crystal	symmetry	system	theory	remark	result	measured
Zr2TaC2N	I4/mmm	neutral H interstitial, 30-atom cell, from the pure elements	PET-OMat-S (machine-learned potential)	-	E_form 1.22 eV	-
clinopyroxene GeMgO3	C2/c	(001) surface, d_slab = 10.3 Å	PBE+D3(BJ)	doubtful: it includes the strain energy of another functional's geometry	specific surface energy 1.47 J/m2	-
Al4P3Sb	P1	Ge substituting for P (site 2 of 3), 1 in 12	r2SCAN	-	lattice constant a 3.982 Å; lattice constant b 6.985 Å; c 6.913 Å; average distance from the dopant site to its 4 nearest neighbors 2.430 Å; relative change in volume per atom 0.756 %	-
rocksalt HfN	-	-	PBE	-	DOS within ~0.4 eV of EF 0.289 states/eV per atom	-
CdSSeZn	Pm	-	PBEsol	-	volume 23.5 Å³/atom	-
PbSSeSn	R3m	(11-20) surface, d_slab = 6.3 Å	LDA	-	valence band maximum below the vacuum level 4.43 eV	-
InSbSe3	-	neutral Se-on-Sb antisite in a sheet, 20-atom cell	PBEsol	doubtful	vacuum work function 4.91 eV	-
hieratite (F6K2Si)	-	neutral H at an interstitial site, 36-atom host supercell	HSEsol	-	computed max. energy gap near EF 5.624 eV; computed occupied-unoccupied gap 5.624 eV; total magnetic moment per cell 1 μ_B; maximum spin magnetic moment on a single atom 0.756 μ_B	undoped F6K2Si (Fm-3m): optical gap = 9.6 eV (powder, 7.3 K, exciton peak in synchrotron VUV luminescence excitation spectrum)
S2Se2TiZr	P-3m1	neutral H at an interstitial site, relative to the pure elements, supercell of 24 atoms	PET-OMat-S (machine-learned potential)	doubtful: it includes the strain energy of another functional's geometry	E_form 0.62 eV	-
TaNbAl6	C2/m	(010) surface, 3.8 Å film	PET-OMat-S (machine-learned potential)	-	specific surface energy 1.84 J/m2	-
Ba2SrHf3O9	Cmmm	-	r2SCAN	-	heat of formation -3.74 eV/atom	-
lanthanum nickel germanide LaNi2Ge2	I4/mmm	-	LDA	-	DOS within ~0.2 eV of EF 0.768 states/eV per atom	-